{"compound": "bcc antimony", "system": "at 2 GPa", "method": "r²SCAN", "lattice parameter a [Å]": 3.737, "crystal density [g/cm³]": 7.746, "avg. NN distance r_NN [Å]": 3.237, "shortest Sb nearest-neighbour distance [Å]": 3.237, "longest Sb–X distance (X = first-shell neighbor) [Å]": 3.237, "volumetric change [%]": -2.798, "measured": "Sb (trigonal, R-3m) at ambient pressure: density 6.691 g/cm³ (single crystal, 298 K)"}
{"compound": "In4GaScN6", "space_group": "Pmm2", "method": "r²SCAN", "lattice parameter a [Å]": 3.462, "lattice parameter b [Å]": 10.42, "lattice constant c [Å]": 4.888, "crystal density [g/cm³]": 6.197, "avg. NN distance r_NN [Å]": 2.074}
{"compound": "Li4UO5", "space_group": "I4/m", "system": "+1.5% biaxial strain in the (001) plane", "method": "r²SCAN", "lattice parameter a [Å]": 6.790, "lattice constant c [Å]": 4.405, "crystal density [g/cm³]": 5.655, "avg. NN distance r_NN [Å]": 2.036, "shortest U nearest-neighbour distance [Å]": 2.026, "longest U–X distance (X = first-shell neighbor) [Å]": 2.202, "measured": "unstrained Li4UO5 (I4/m): a = 6.72, c = 4.451 Å (298 K, powder X-ray diffraction)"}
{"compound": "molybdenum aluminum oxide MoAlO2", "space_group": "R-3m", "system": "at 4 GPa", "method": "r²SCAN", "lattice parameter a [Å]": 2.767, "lattice constant c [Å]": 19.54, "crystal density [g/cm³]": 5.956, "avg. NN distance r_NN [Å]": 1.937, "shortest Al nearest-neighbour distance [Å]": 1.879, "longest Al–X distance (X = first-shell neighbor) [Å]": 1.879}